Benchmark for hedyphane (Ca2Pb3(AsO4)3Cl)

Volume. In the lab it is 15.23 Å³/atom (diffraction). Calculations give 15.25 Å³/atom with HISS, 16.04 Å³/atom with MACE-MPA-0 (machine-learned potential), 14.53 Å³/atom with LDA, 15.32 Å³/atom with r²SCAN, 15.54 Å³/atom with HSE and 15.19 Å³/atom with GGA-PBEsol.

Lattice constant c. Measurements give 7.185 Å (hedyphane). Calculations give 7.062 Å with GGA-PBEsol.

Lattice constant a. Experiment gives 10.14 Å (hedyphane). Calculations give 10.21 Å with GGA-PBEsol.

Density. In the lab it is 5.82 g/cm³ (hedyphane, single crystal, specific gravity, natural mineral). Calculations give 6.008 g/cm³ with GGA-PBEsol and 5.95 g/cm³ with r²SCAN.